{"compound": "GeAs2Te4", "space_group": "R-3m, no. 166", "method": "rev-vdW-DF2", "volume [Å³/atom]": 27.8}
{"compound": "barium magnesium copper phosphide (BaMgCu2P2)", "space_group": "P-3m1, no. 164", "system": "(10-10)-plane biaxial strain: -3%", "method": "SevenNet-0 (machine-learned potential)", "volume [Å³/atom]": 18.7}
{"compound": "CaB6 (calcium hexaboride)", "space_group": "Pm-3m, no. 221", "method": "GGA-PBEsol", "volume [Å³/atom]": 10.0, "measured": "volume = 10.17 Å³/atom (diffraction)"}
{"compound": "Nb3S2Te4", "space_group": "P3m1, no. 156", "method": "rev-vdW-DF2", "volume [Å³/atom]": 24.4}
{"compound": "β-GaSe", "space_group": "P63/mmc", "system": "+1% uniaxial strain along [0001]", "method": "SevenNet-0+D3(BJ) (machine-learned potential)", "volume [Å³/atom]": 25.0, "measured": "unstrained GaSe (P63/mmc): volume = 24.24 Å³/atom (diffraction)"}
{"compound": "hafnium titanium chromium nitride (HfTi2Cr2N5)", "space_group": "R-3m, no. 166", "method": "r²SCAN", "remark": "not the ground state; doubtful", "volume [Å³/atom]": 9.7}
{"compound": "intermetallic Ti2Mn4Al3", "space_group": "P-3m1, no. 164", "method": "GGA-PBEsol", "volume [Å³/atom]": 12.7}
{"compound": "SiSn", "space_group": "P-3m1, no. 164", "system": "-2% axial strain in the [11-20] direction", "method": "GGA-PBEsol", "volume [Å³/atom]": 26.6}
{"compound": "Nb2Cr2CN2", "space_group": "Imm2, no. 44", "method": "HSE", "volume [Å³/atom]": 11.1}
{"compound": "awaruite (Ni3Fe)", "system": "(111)-plane biaxial strain: +4.5%", "method": "EAM (force field)", "volume [Å³/atom]": 11.1, "measured": "unstrained Ni3Fe (Pm-3m): volume = 11.14 Å³/atom (diffraction)"}
{"compound": "wurtzite zinc telluride", "system": "+2% axial strain in the [11-20] direction", "method": "AM05", "volume [Å³/atom]": 28.5, "measured": "unstrained ZnTe (P63mc): volume = 27.59 Å³/atom (diffraction)"}
{"compound": "intermetallic Ti4Ru2NiAl9", "space_group": "P4mm, no. 99", "system": "+2% axial strain in the [001] direction", "method": "HISS", "volume [Å³/atom]": 14.7}
{"compound": "Bi2O2Te (bismuth oxytelluride)", "space_group": "I4/mmm, no. 139", "method": "PET-OMAD-S (machine-learned potential)", "volume [Å³/atom]": 19.8}
{"compound": "intermetallic Mg2PtPd3", "space_group": "Cmmm, no. 65", "system": "(001)-plane biaxial strain: +1.5%", "method": "r²SCAN", "volume [Å³/atom]": 15.5}
{"compound": "MAX-phase niobium gallium carbide", "system": "-0.5% axial strain in the [0001] direction", "method": "PET-OMAD-S (machine-learned potential)", "volume [Å³/atom]": 14.2}
{"compound": "titanium telluride (Ti3Te4)", "space_group": "P63/m, no. 176", "method": "GGA-PBEsol", "volume [Å³/atom]": 25.2}
{"compound": "Rb4Te3Se", "space_group": "Pm, no. 6", "system": "(001)-plane biaxial strain: +1.5%", "method": "GGA-PBEsol", "volume [Å³/atom]": 37.4}
{"compound": "intermetallic V9Ir", "space_group": "C2/m, no. 12", "method": "SG4", "volume [Å³/atom]": 13.0}
{"compound": "TaP (tantalum phosphide)", "space_group": "I41md, no. 109", "system": "(100)-plane biaxial strain: -3%", "method": "SCAN", "volume [Å³/atom]": 15.0}
{"compound": "Ti5W3CN3", "space_group": "Imm2, no. 44", "system": "pressurized to 8 GPa", "method": "SevenNet-l3i5 (machine-learned potential)", "volume [Å³/atom]": 12.0}
{"compound": "C6N4 (tetracyanoethylene)", "space_group": "P21/c, no. 14", "system": "pressurized to 2 GPa", "method": "MACE-MPA-0+D3(BJ) (machine-learned potential)", "remark": "doubtful: it relaxed to a cell whose proportions differ from the given one's by over 8%", "volume [Å³/atom]": 14.0}
{"compound": "intermetallic Ba4Ni", "space_group": "Pm-3m, no. 221", "method": "GGA-PBEsol", "volume [Å³/atom]": 46.5}
{"compound": "Ca4Mg2As2BiSb", "space_group": "Cm, no. 8", "method": "r²SCAN", "volume [Å³/atom]": 28.4}
{"compound": "Al5N3As2", "space_group": "Cm, no. 8", "method": "GGA-PBEsol", "volume [Å³/atom]": 14.3}
{"compound": "PdIn2Br4Cl2", "space_group": "I4/mmm, no. 139", "system": "-1.5% axial strain in the [001] direction", "method": "GGA-PBEsol", "volume [Å³/atom]": 26.5}
{"compound": "SnCd3SSe3", "space_group": "I4mm, no. 107", "method": "GGA-PBEsol", "volume [Å³/atom]": 22.4}
{"compound": "iron gallium silicide (Fe6GaSi)", "space_group": "P-6m2, no. 187", "method": "r²SCAN", "volume [Å³/atom]": 11.8}
{"compound": "intermetallic TiNiGa", "space_group": "P-62m, no. 189", "method": "r²SCAN", "volume [Å³/atom]": 13.6, "measured": "volume = 14.08 Å³/atom (diffraction)"}
{"compound": "hafnium tungsten nitride (Hf4WN4)", "space_group": "I4/m, no. 87", "method": "r²SCAN", "volume [Å³/atom]": 12.2}
{"compound": "Hf4TiS5Se5", "space_group": "P3m1, no. 156", "system": "(0001)-plane biaxial strain: +1%", "method": "PET-MAD-S 1.6+D3(BJ) (machine-learned potential)", "volume [Å³/atom]": 23.4}
{"compound": "ZnSe (zinc selenide)", "space_group": "P63mc, no. 186", "system": "-1.6% axial strain in the [11-20] direction", "method": "GGA-PBEsol", "volume [Å³/atom]": 22.2, "measured": "unstrained ZnSe (F-43m): volume = 22.76 Å³/atom (diffraction)"}
{"compound": "C2HgN2Se2", "space_group": "C2/m, no. 12", "method": "rev-vdW-DF2", "volume [Å³/atom]": 21.8}